At the PBEsol level, a substitutional In impurity at the Si site (site 1 of 7) in rhombohedral GeSi7 (space group #160) (substituted fraction x = 1/28) shows a unit-cell parameter a of 3.872 Å, a lattice parameter c of 38.26 Å, an average distance from the impurity site to the 4 nearest atoms of 2.539 Å and a ΔV_atom/V_atom of 1.661 %.
At the PBE+D3(BJ) level, a substitutional Ge impurity at the Ga site (next to 1 In and 3 Se) in trigonal InGa3Se3S (space group #156) (substituted fraction x = 1/12) shows a unit-cell parameter a of 3.810 Å, a lattice parameter c of 15.95 Å, an average distance from the impurity site to the 4 nearest atoms of 2.583 Å and a ΔV_atom/V_atom of 0.716 %.
At the PBE level, cubic NiAsSe (space group #198) shows a unit-cell parameter a of 5.880 Å. When NiAsSe (P213) is measured, a = 5.847 Å (diffraction).
According to r2SCAN, orthorhombic ZrO2 (space group #29) has a unit-cell parameter a of 5.287 Å, a b-axis lattice constant of 5.073 Å and a lattice parameter c of 5.098 Å. Experimentally, ZrO2 (Pca21) has a = 5.26, b = 5.068, c = 5.077 Å (diffraction, on the paper's own axes).
At the r2SCAN+D3(BJ) level, a substitutional Br impurity at the S site in trigonal TiSSe (space group #164) (substituted fraction x = 1/8) shows a unit-cell parameter a of 3.477 Å, a lattice parameter c of 11.89 Å, an average distance from the impurity site to the 3 nearest atoms of 2.662 Å and a ΔV_atom/V_atom of 1.972 %.
At the r2SCAN level, Ag substituting for Cd in CdP2 (space group I4122) (25% Ag) shows a unit-cell parameter a of 7.691 Å, a lattice parameter c of 4.465 Å, an average distance from the impurity site to the 4 nearest atoms of 2.563 Å and a ΔV_atom/V_atom of -1.840 %.
At the PBEsol level, Ga5PAs2Sb2 (space group Cm) shows a unit-cell parameter a of 7.109 Å, a b-axis lattice constant of 4.104 Å and a lattice parameter c of 16.93 Å.
According to r2SCAN, a substitutional C impurity at the Sn site (site 1 of 4) in monoclinic SnSi2 (space group #8) (8.33% C substitution) has a unit-cell parameter a of 17.65 Å, a b-axis lattice constant of 4.046 Å, a lattice parameter c of 8.105 Å, an average distance from the impurity site to the 4 nearest atoms of 2.108 Å and a ΔV_atom/V_atom of -4.743 %.
According to PBE, tetragonal MnAl2O4 (space group #141) has a unit-cell parameter a of 5.841 Å and a lattice parameter c of 8.259 Å.
At the PBE level, monoclinic Pt3Ni5Si8 (space group #6) shows a unit-cell parameter a of 5.334 Å, a b-axis lattice constant of 3.468 Å, a lattice parameter c of 11.64 Å and a lattice angle β of the conventional cell of 90.07 °.
At the r2SCAN level, a substitutional Bi impurity at the Sn site in monoclinic SnGe2O6 (space group #15) (substituted fraction x = 1/4) shows a unit-cell parameter a of 10.07 Å, a b-axis lattice constant of 9.152 Å, a lattice parameter c of 5.604 Å, an average distance from the impurity site to the 6 nearest atoms of 2.247 Å and a ΔV_atom/V_atom of 1.788 %.
At the PBEsol level, B20 MnSi shows a unit-cell parameter a of 4.472 Å, a D_calc of 6.168 g/cm3, a ⟨dNN⟩ of 2.260 Å and a minimum interatomic distance of 2.260 Å. In the lab, it shows a = 4.557 Å (cubic) and a density of 5.9 g/cm³ (288 K).
According to r2SCAN, As substituting for Ge in Sn5Ge3 (space group P-43m) (1 in 12) has a unit-cell parameter a of 6.261 Å, an average distance from the impurity site to the 4 nearest atoms of 2.736 Å and a ΔV_atom/V_atom of 0.892 %.
At the PBEsol level, zircon-type LuVO4 shows a unit-cell parameter a of 6.966 Å, a lattice parameter c of 6.157 Å, a D_calc of 6.446 g/cm3, a ⟨dNN⟩ of 1.793 Å and a minimum interatomic distance of 1.708 Å. As measured, it has a = 7.026, c = 6.231 Å (zircon) and a density of 6.266 g/cm³ (zircon-type, single crystal, 296 K, X-ray density, single-crystal X-ray diffraction).
At the PBEsol level, B2 RuAl (space group #221) shows a unit-cell parameter a of 2.980 Å, a D_calc of 8.038 g/cm3, a ⟨dNN⟩ of 2.580 Å and a minimum interatomic distance of 2.580 Å. In experiments on it, a = 2.992 Å (diffraction) and the density is 7.87 g/cm³ (CsCl type (B2), theoretical density).
At the PBEsol level, α-Ta shows a unit-cell parameter a of 3.279 Å. In the lab, it shows a = 3.302 Å (bcc).
At the PBEsol level, Mn3Pt (space group P63/mmc) shows a unit-cell parameter a of 5.152 Å, a lattice parameter c of 3.998 Å, a D_calc of 13.01 g/cm3, a ⟨dNN⟩ of 2.402 Å and a minimum interatomic distance of 2.345 Å.
According to PBE, Cd2Mn3O8 (space group P63mc) has a unit-cell parameter a of 5.902 Å and a lattice parameter c of 10.36 Å.
At the PBEsol level, orthorhombic In2Al3P5 (space group #44) shows a unit-cell parameter a of 3.979 Å, a b-axis lattice constant of 19.89 Å, a lattice parameter c of 5.624 Å, a D_calc of 3.474 g/cm3, a ⟨dNN⟩ of 2.399 Å and a minimum interatomic distance of 2.366 Å.
At the r2SCAN level, pyrargyrite (Ag3SbS3) (space group R3c) shows a unit-cell parameter a of 10.92 Å and a lattice parameter c of 9.285 Å. Experiment gives it a = 11.06, c = 8.73 Å (pyrargyrite).
At the PBE+D3(BJ) level, a substitutional Bi impurity at the S site in 2H-TaS2 (space group #194) (substituted fraction x = 1/16) shows a unit-cell parameter a of 3.281 Å, a lattice parameter c of 12.13 Å, an average distance from the impurity site to the 3 nearest atoms of 3.008 Å and a ΔV_atom/V_atom of 2.150 %.
At the LDA level, Ga substituting for Cu in CuO (space group P63mc) (12.5% Ga) shows a unit-cell parameter a of 3.092 Å, a lattice parameter c of 5.165 Å, an average distance from the impurity site to the 4 nearest atoms of 1.859 Å and a ΔV_atom/V_atom of 0.802 %.
According to PBE, Li2Pd3SN8 (space group R-3m) has a unit-cell parameter a of 6.100 Å, a lattice parameter c of 14.15 Å, a D_calc of 5.214 g/cm3, a ⟨dNN⟩ of 1.896 Å and a mean bond length at the Pd site for 6-fold coordination of 2.064 Å.
At the PBEsol level, a substitutional Ge impurity at the Sn site (site 1 of 2) in rhombohedral CdZnSn2O6 (space group #146) (substituted fraction x = 1/8) shows a unit-cell parameter a of 5.364 Å, a lattice parameter c of 14.40 Å, an average distance from the impurity site to the 6 nearest atoms of 1.936 Å and a ΔV_atom/V_atom of -1.474 %.